Computed values

* Co3Ni3Ge2Si4 in Pm, +1.12% shear strain between [100] and [010]: r²SCAN theoretical band gap 0.00 eV
* Ti2Pd2Co2ZnAl in P-4m2: WC theoretical band gap 0.00 eV
* MgCdZnHgTe₄ in Pmm2, +2% axial strain in the [010] direction: optB86b-vdW theoretical band gap 0.54 eV
* NbPt₄S₆Se₄ in P3m1, +0.8% axial strain in the [112̄0] direction: HSE06 theoretical band gap 0.00 eV
* Li₂CdTe₂ in P2₁/m: r²SCAN theoretical band gap 0.77 eV
* TiPtSe₄ in P2/m: SOGGA theoretical band gap 0.00 eV
* V₄Ni in Fmmm, 12 GPa: r2SCAN+rVV10 theoretical band gap 0.00 eV
* Nb9AsO25 in P4/n, +1.5% uniaxial strain along [110]: r²SCAN theoretical band gap 2.67 eV
* GeC in P6₃/mmc, -3.6% axial strain along [0001] at fixed cross-section: HSE06 theoretical band gap 0.76 eV
* C29H23OP in Cc: DD-r2SCANH theoretical band gap 5.97 eV
* UNI in P4/nmm: optB88-vdW+U theoretical band gap 1.10 eV
* La₂Fe₂CoPtB₄ in C222, -0.75% axial strain in the [001] direction: GGA-PBEsol theoretical band gap 0.00 eV
* WMn2Ni in P4/mmm: PBEsol+SOC theoretical band gap 0.00 eV
* Ta₂WFe in P4/mmm, ferromagnetic (001) planes stacked antiferromagnetically: HISS theoretical band gap 0.00 eV
* Ag5CoAl4 in P4/mmm: r²SCAN theoretical band gap 0.00 eV
* Sn₄SSe₃ in C2/m, -2.4% axial strain in the [001] direction: HSE06 theoretical band gap 0.00 eV [observed: unstrained Sn4SSe3 (alloy, Pnma): band gap 0.99 eV (77 K)]
* CaIrO3-type MgGeO₃: HSE06 theoretical band gap 4.71 eV [observed: MgGeO3 (Pbca): optical gap 5.68 eV (polycrystal, 295 K, diffuse reflectance)]
* C18H12P4 in P-1, at 2 GPa: LDA theoretical band gap 0.51 eV
* Zr₄MoN₅ in R3̄m: GGA-PBEsol theoretical band gap 0.00 eV
* RbKS in Pnma: MS-PBEl theoretical band gap 2.84 eV
* Rh2CuGe in Fm-3m: HSE06 theoretical band gap 0.00 eV
* C₆H₂₂N₂O₆P₂ in P2₁/c: PBE0 theoretical band gap 9.01 eV
* ScCsTe2O8 in P-3m1: HSE06 theoretical band gap 4.77 eV
* Zr5Mn3 in P4/mmm: GGA-PBEsol theoretical band gap 0.00 eV